Simulation summary

We ran r2SCAN meta-GGA on Pd4Pt4Sb in I4/mmm and found that its volume per atom is 15.5 Å³ per atom.
We ran r2SCAN+rVV10 on K₄HgAs₂ in R3̄m and found that its volume per atom is 37.2 Å³ per atom. In experiments on it, the volume is 37.93 Å³/atom (diffraction).